Calculated properties

We ran DFT-PBE on Bi on the Nb site (Bi(Nb)) (next to 6 N) in Nb2TaCN2 (space group P3m1) (12.5% Bi) and found that its DOS within ~0.4 eV of E_F is 0.419 states/eV per atom.
We ran DFT-PBE on SnSiGe2O8 (space group P-1) (remark: doubtful) and found that its direction-averaged hole mass m_h (harmonic mean) is 2.963 m0.
We ran DFT (LDA) on the (11-20) surface of rhombohedral Bi (11.5 Å film) (remark: doubtful) and found that its DOS within ~0.2 eV of E_F is 0.112 states/eV per atom.
We ran DFT (LDA) on the (001) surface of intermetallic Ni3Sn4 (space group C2/m) (5.1 Å film) and found that its DOS within ~0.2 eV of E_F is 0.757 states/eV per atom.
When the (100) surface of Si2CGe (space group Pmn21) (6.9 Å film) is calculated with DFT (LDA), the theoretical lowest direct band-gap energy E_dir is 0.733 eV.
When the (110) surface of MgAgSb (magnesium silver antimonide) (space group F-43m) (4.6 Å film) is calculated with DFT-PBEsol, the DOS within ~0.2 eV of E_F is 0.106 states/eV per atom.
When neutral Al on the In site (Al(In)) (site 1 of 3) in In4Ga3AlN8 (indium gallium aluminum nitride) (space group P-4) (32-atom cell, from the pure elements) is calculated with SevenNet-l3i5 (machine-learned potential), the E_f is -2.7 eV.
When the (110) surface of ZnTe (zinc telluride) (space group F-43m) (15.0 Å film) is calculated with DFT-PBEsol, the VBM depth below vacuum is 5.1 eV. As measured, the (110) surface of ZnTe (F-43m) has an ionisation energy of 5.75 eV ((110) face).
When hexagonal close-packed Ni is calculated with revPBE (remark: doubtful), the magnetic moment per atom is 0.6 Bohr magnetons per atom. Measurements on Ni (Fm-3m) find a saturation moment per atom of 0.606 μB (at absolute zero).
We ran r²SCAN+SOC on the (110) surface of LaB5C (space group P4mm) (5.9 Å film) and found that its theoretical band gap is 0.4 eV.
When the (100) surface of Ti2Mo2CN (space group I-4m2) (8.5 Å film) is calculated with DFT-PBE, the γ_surf is 1.9 J/m2.
When WMoCuAl5 (space group P4/mmm) is calculated with PET-MAD-S 1.6 (machine-learned potential), the elastic tensor component C44 is 108.5 GPa.
We ran MACE-MPA-0 (machine-learned potential) on RuPd2NiGe2 (space group P-4m2) and found that its incompressibility is 148 GPa.
We ran DFT-PBE on monoclinic HfO2 (space group P21/c) and found that its theoretical band gap is 4.0 eV. When HfO2 (P21/c) is measured, the band gap is 6.0 eV (monoclinic, approximate).
We ran DFT-HSE06 on a (0001)-oriented film of Lu2O3 (lutetium oxide) (about 12 Å thick, with S for the outermost O) and found that its VBM depth below vacuum is 8.0 eV.
We ran HSE06@PBE on the (11-20) surface of InGaS3 (indium gallium sulfide) (space group R3c) (6.4 Å film) and found that its theoretical lowest direct band-gap energy E_dir is 2.138 eV. Experiment gives bulk InGaS3 (P61) a band gap of 2.73 eV (imaging spectroscopic ellipsometry).
When a neutral Mg-on-In antisite in Mg4InSb (space group R-3m) (24-atom cell, from the pure elements) is calculated with PET-OMat-S (machine-learned potential), the E_f is 1.2 eV.
We ran SCAN on a 2D form of InGaS2 (indium gallium sulfide) (space group R3m) (3 layers) (remark: doubtful) and found that its VBM depth below vacuum is 6.6 eV.
We ran DFT-PBE on neutral Ba on the Zr site (Ba(Zr)) in BaZrO3 (barium zirconium oxide) (space group Cmmm) (under +0.8% of biaxial strain in the (110) plane, 30-atom cell) and found that its average outward displacement of the defect's nearest neighbors is 0.233 angstrom and its maximum host-atom displacement is 1.425 angstrom.
When Cs3SF (space group Pm-3m) is calculated with RPBE, the theoretical band gap is 2.0 eV.
We ran DFT-r2SCAN on Sb on the Si site (Sb(Si)) (site 3 of 3) in Sn2GeSi5 (space group Cmm2) (1 in 20) (remark: doubtful: it includes the strain energy of another functional's geometry) and found that its ΔE_sub is 0.7 eV.
When Sb on the Zn site (Sb(Zn)) (site 1 of 3) in Zn3Mg3S5Se (space group P3m1) (1 in 12) is calculated with DFT-PBEsol (remark: doubtful: the moment doesn't fit the electron count, so bands are partly filled on this k-mesh), the theoretical largest gap near E_F is 0.991 eV and the theoretical E_gap (HOMO-LUMO) is 0.000 eV.
We ran PET-MAD-S 1.6 (machine-learned potential) on Rb6ClBr5 (space group C2/m) and found that its volume per atom is 35 A^3/atom.
We ran PET-OMAD-S (machine-learned potential) on Ba3SrAg8As8 (space group I4/mmm) and found that its E_form is -0.5 eV per atom.